{"formula": "orthorhombic CaHfO3", "sg": "Pnma", "measured": "a = 5.733, b = 7.98, c = 5.57 Å (powder, X-ray diffraction, on the paper's own axes)", "xc": "r2SCAN meta-GGA", "lattice parameter along the a axis [Å]": 5.734, "b-axis length [Å]": 7.968, "length of lattice vector c [Å]": 5.555}
{"formula": "LaYO3", "sg": "P6/mmm", "case": "(10-11) surface, 12.1 Å film", "xc": "HSE06 hybrid DFT", "ionization potential [eV]": 4.76}
{"formula": "trigonal BiInSn", "sg": "P3m1", "xc": "r2SCAN meta-GGA", "atomic volume [Å3/atom]": 28.7}
{"formula": "hexagonal Ca3Ga3Ge2Pd", "sg": "P-62m", "xc": "MS-PBEl", "remark": "doubtful: it includes the strain energy of another functional's geometry", "E_form [eV/atom]": -0.62}